Computed values

Crystal	Space group	Case	Theory	Result	measured
α-Y	-	-	r²SCAN+D4	longitudinal velocity of sound 4.26 km s⁻¹; transverse sound speed cT 2.55 km s⁻¹; Debye temperature 261 K	longitudinal speed of sound = 4280 m/s (α), transverse speed of sound = 2420 m/s (α), Debye temperature = 268 K (calorimetric, low-temperature specific heat)
monoclinic Ga₂S₃	Cc	-	HSE	highest Γ-point phonon frequency including LO-TO splitting 437 1/cm	Ga2S3 (γ, F-43m): zone-centre LO phonon = 10.8 THz, or 360 cm⁻¹ (298 K, infrared reflectivity)
cotunnite-type BaH₂	-	-	LAK	unit cell dimension a 6.896 Å; lattice parameter b 4.171 Å; cell parameter along the c axis 7.956 Å	a = 6.792, b = 4.168, c = 7.858 Å (diffraction, on the paper's own axes)
rock-salt BaSe	-	-	HSEsol	total (electronic + ionic) dielectric constant 12.2	static permittivity = 10.7
spinel Yb₂CdS₄	-	-	r²SCAN0	volume 24.4 Å³ per atom	volume = 24.24 Å³/atom (diffraction)
Mo5Ge3	P63/mcm	-	HSE	ΔHf -0.01 eV atom⁻¹	-
Ba₃InS₄Cl	I4/mcm	-	GGA-PBEsol	volume 27.1 Å³ per atom	volume = 27.93 Å³/atom (296 K, diffraction)
SrGa₂S₄	Fddd	-	AM05	unit cell dimension a 12.191 Å; lattice parameter b 20.489 Å; cell parameter along the c axis 20.978 Å	a = 12.222, b = 20.501, c = 20.843 Å (orthorhombic layered, single crystal, 293 K, Fddd setting, single-crystal XRD, on the paper's own axes)
CaI₂	P3̄m1	r2SCAN+rVV10 optimized structure	an optimally tuned hybrid with spin-orbit coupling	calculated energy gap 5.75 eV	band gap = 6.0 eV
kieserite-type FeSO₄·H₂O	-	-	BLYP	bulk modulus B 41 GPa	bulk modulus = 45 GPa (high-pressure diffraction)
C14 GdRu₂	-	-	r²SCAN+D3	unit cell dimension a 5.238 Å; cell parameter along the c axis 8.902 Å	a = 5.271, c = 8.904 Å (MgZn2 type)
Te-I	-	-	LAK	calculated energy gap 1.00 eV	band gap = 0.33 eV (298 K)
fluorite-type CoSi₂	Fm3̄m	-	DFT-LDA	ΔHf -0.62 eV atom⁻¹	formation enthalpy = -24.6 kcal/mol, or -0.356 eV/atom (298 K)
half-Heusler HfPdSn	F-43m	-	rev-vdW-DF2	ΔHf -0.72 eV atom⁻¹	-
crednerite CuMnO₂	-	at the r2SCAN+U geometry	r²SCAN0	calculated energy gap 2.72 eV	-
B₆P	R3̄m	-	BEEF-vdW	unit cell dimension a 5.993 Å; cell parameter along the c axis 11.858 Å	a = 5.99, c = 11.84 Å (rhombohedral)